First-principles data

formula; space group; system; method; remark; result; expt.
tetragonal CsLiS; P4/nmm; -; AM05; -; computed band gap 2.77 eV; -
antifluorite Li2S; -; -; DFT (PBEsol); -; bulk modulus 42 GPa; bulk modulus = 52 GPa
trigonal InGa5As6; P3m1; -; r²SCANh; -; computed band gap 0.95 eV; -
tetragonal Ta4NbMo7; I4/mmm; -; r2SCAN meta-GGA; doubtful; energy of mixing from TaMo2 and TaNb2 in the P4/mmm structure -33.78 meV/atom; -
tetragonal SrCuSn2Si; I4mm; on the lattice of SrPtSn2Si; HSE12s; -; computed band gap 0.00 eV; -
orthorhombic SnGeSi2O8; Cmm2; -; DFT-LDA; doubtful: it includes the strain energy of another functional's geometry; energy of formation -2.50 eV/atom; -
SrAu2MgSn; I-4m2; -; r2SCAN meta-GGA; -; volume 24.2 Å³/atom; -
monoclinic Al3BN2Sb2; Cm; -; r2SCAN meta-GGA; -; mean distance from the Sb site to its first shell of neighbours 2.458 Å; -
trigonal In3AlP2As2; P3m1; -1.5% uniaxial strain along [1-100]; DFT-LDA; -; volume 24.7 Å³/atom; -
rhombohedral Ge3Sn3C2; R3m; -; HSE06 hybrid DFT; -; computed band gap 0.00 eV; -
BeHgZn2S4; R3m; +1.5% uniaxial strain along [1-100]; PET-OMAD-S+D3(BJ) (machine-learned potential); -; volume 18.8 Å³/atom; -
orthorhombic Pt3ZnO6; Cmmm; -; HSEsol; -; computed smallest direct gap 1.229 eV; -
trigonal Ga2AlP2As; P-3m1; -; DFT (PBEsol); -; phonon-limited resistivity at 300 K 36.4 μΩ cm; -
cubic NiIn2; Fm-3m; +1% biaxial strain in the (001) plane; SevenNet-l3i5 (machine-learned potential); -; lowest optical phonon at the zone centre (negative if imaginary) 109.4 cm⁻¹; -
PtNiCuAl3; P4mm; -; r2SCAN meta-GGA; doubtful; Drude plasma energy (along c) 5.108 eV; -
monoclinic CsSnF2Br; Cm; -; DFT (PBEsol); -; computed smallest direct gap 2.911 eV; -
4H-SnS2; P63mc; -; rev-vdW-DF2; -; "mean lattice thermal conductivity at 300 K 8.971 W/(m K); lattice thermal conductivity across the c axis at 300 K 12.53 W/(m K); lattice thermal conductivity along the c axis at 300 K 1.860 W/(m K); mean lattice thermal conductivity at 300 K with a single isotope of each element 9.148 W/(m K)"; SnS2 (P-3m1): thermal conductivity = 3.45 W/(m K) (nanostructure, 16 nm, in the basal plane, 295 K, microfabricated thermoelectric measurement platform)
orthorhombic ScPdAg; Cmcm; -; BLYP; -; computed band gap 0.00 eV; -
tetragonal Cs3ReO4; I-42m; -; r2SCAN meta-GGA; doubtful: two programs disagree under PBEsol; birefringence (extraordinary less ordinary index) -0.034; -
rhombohedral CaMnF6; R-3; -; DFT (PBEsol); doubtful: two programs disagree under PBEsol; lowest optical phonon at the zone centre (negative if imaginary) 77.61 cm⁻¹; -
Na2Al2S3Te; C2; -; r2SCAN meta-GGA; without LO-TO splitting; top optical phonon 442 cm-1; -
monoclinic NbSe3S8; C2; -; r²SCAN+D3(BJ); -; energy of formation -0.11 eV/atom; -
trigonal CaSn2Te3; P-3m1; -; BLYP; -; volume 35.7 Å³/atom; -
rhombohedral Rb2AuF; R-3m; -; SevenNet-l3i5 (machine-learned potential); -; bulk modulus 13 GPa; -